First-principles data

Compound & Space group & Case & experiment & Method & Volume [Å³/atom] \\
\hline
FrLi$_{3}$S$_{2}$ & P$\bar{3}$m1 & (10$\bar{1}$0) plane strained biaxially by -1% & - & GGA-PBEsol & 31.8 \\
Cu$_{4}$Ga$_{2}$Zr$_{3}$ & P$\bar{6}$2m & - & - & GGA-PBEsol & 15.6 \\
Cd$_{3}$S$_{2}$Te$_{2}$Zn & P3m1 & at 6 GPa & - & Stillinger-Weber (force field) & 25.4 \\
3R-MoSe$_{2}$ & - & uniaxially strained by +1.5% along [1$\bar{1}$00] & - & PET-MAD-S 1.6+D3(BJ) (machine-learned potential) & 20.8 \\
wurtzite ZnSe & P63mc & - & volume 22.39 Å³/atom (diffraction) & LDA & 21.6 \\
SmRh3B & Pm-3m & - & volume 14.76 Å³/atom (diffraction) & PBEsol+U & 14.7 \\
rock-salt TiN & Fm-3m & - & volume 9.49 Å³/atom (diffraction) & GFN1-xTB (tight binding) & 9.2 \\
WMoSiGe3 & Amm2 & - & - & r²SCAN & 14.6 \\
In$_{2}$MgO$_{6}$Zn$_{2}$ & R3m & - & - & optB88-vdW & 13.2 \\
Al$_{4}$AsBa$_{2}$Si$_{3}$ & P$\bar{4}$m2 & - & - & AM05 & 21.8 \\
O$_{4}$SSb$_{4}$Se & Pm & - & - & SCAN+rVV10 & 21.9 \\
Au2Zn3 & P-3m1 & - & - & SOGGA & 16.7 \\
AlNi$_{2}$Ti & I4/mmm & - & - & GGA-PBEsol & 12.4 \\
Ba$_{5}$O$_{18}$PbSr$_{2}$Ta$_{4}$ & P$\bar{6}$ & - & - & r2SCAN+rVV10 & 16.2 \\
Nb$_{4}$Ta$_{3}$ & I4/mmm & (110) plane strained biaxially by -0.75% & - & PET-OMat-S (machine-learned potential) & 18.2 \\
NbRh$_{2}$Ru$_{4}$Ta & P4/mmm & - & - & BEEF-vdW & 14.9 \\